Experimentally, unstrained GaN (P63mc) has a highest zone-centre phonon of 692 cm⁻¹ (300 K, inelastic x-ray scattering). Calculations on wurtzite GaN (+1.2% [1-100] uniaxial strain) with optB88-vdW (remark: without LO-TO splitting) yield a highest optical phonon frequency at Γ of 651 1/cm. Calculations on tetragonal tantalum niobium vanadium oxide (TaNb2VO10) [P-4] with GGA-PBEsol yield a ΔEf of -2.7 eV/atom. In the lab, CdTe (F-43m) shows a shear modulus of 14 GPa (polycrystal, 298 K), a Young's modulus of 38.1 GPa (literature aggregate value), a C11 of 53.5 GPa (cubic), a C12 of 36.5 GPa (zinc blende), a C44 of 20.18 GPa (single crystal, 300 K) and a Poisson's ratio of 0.41 (zincblende). With PET-OMat-S (machine-learned potential), we obtain for zinc-blende CdTe [F-43m] a Voigt–Reuss–Hill shear modulus of 12.74 GPa, an E_VRH of 33.99 GPa, a second-order elastic constant C11 of 44.14 GPa, a second-order elastic constant C12 of 29.20 GPa, a second-order elastic constant C44 of 18.21 GPa and a Poisson's ratio νH in the Hill approximation of 0.334. With PBE+U, we obtain for orthorhombic nickel aluminum fluoride (NiAl2F9) [Cmcm] a largest local spin magnetic moment μ_spin of 2.350 μ_B. With vdW-DF-C09, we obtain for trigonal Ti-W-Nb-Co compound TiW2NbCo8 [P3m1] a near-Fermi-level density of states (DOS, window half-width ≈ 0.4 eV) of 1.472 states/eV per atom and a largest local spin magnetic moment μ_spin of 0.009 μ_B. Calculations on trigonal bismuth scandium oxide (BiScO3) [P3m1] with mBJ yield a calculated min. direct gap of 2.726 eV. With GGA-PBEsol, we obtain for monoclinic ordered Ba0.5Sr0.5TiO3 [Cm] (ε_biax = +3% in the (001) plane) a unit-cell parameter a of 5.748 Å, a lattice parameter b of 5.740 Å, a lattice parameter c of 7.703 Å, a ρ of 5.444 g/cc, an average nearest-neighbor distance of 2.037 Å and a shortest O nearest-neighbour distance of 1.857 Å. With GGA-PBE, we obtain for 2H delafossite InCuO2 (at a pressure of 3 GPa) a unit-cell parameter a of 3.322 Å, a ρ of 6.272 g/cc, an average nearest-neighbor distance of 1.931 Å and an average of the 6 shortest interatomic distances from the In site of 2.197 Å. Calculations on rhombohedral magnesium tin oxide (MgSnO3) [R32] (+2.4% [11-20] uniaxial strain) with rigid-ion Morse (force field) yield an E_strain of 3.920 meV atom⁻¹ and a σ_uniaxial (tensile > 0) of 4.631 GPa. Calculations on monoclinic PbSe2O5 [P21/c] (uniaxial [010] strain of -1.5%, laterally clamped) with r²SCAN+rVV10 yield a hole effective mass (harmonic mean over directions) of 1.504 m₀. With GGA-PBEsol, we obtain for a 2D sheet of ZrSnP2Cl2 (remark: doubtful: the gap is so narrow that the bands may be crossed or inverted) a calculated bandgap energy of 0.0 eV. Calculations on trigonal silver copper chloride (AgCuCl2) [P3m1] with GGA-PBE (remark: without LO-TO splitting) yield a highest optical phonon frequency at Γ of 237 1/cm. In experiments on Al2O3 (R-3c), the volume is 8.50 Å³/atom (diffraction). Calculations on Al2O3 [R3m] with optB88-vdW yield a volume of 9 Å³ per atom. With r²SCAN, we obtain for hexagonal molybdenum rhenium telluride (MoReTe4) [P-6m2] (remark: doubtful) a magnetic moment of 0.2 μ_B/atom. Measurements on SiO2 (quartz, P3121) find a band gap of 9.0 eV (approximate). Calculations on SiO2 [Pccn] with r²SCAN yield a calculated bandgap energy of 6.3 eV. Calculations on trigonal Y2O2Se [P-3m1] with LAK yield a hole effective mass (harmonic mean over directions) of 0.735 m₀.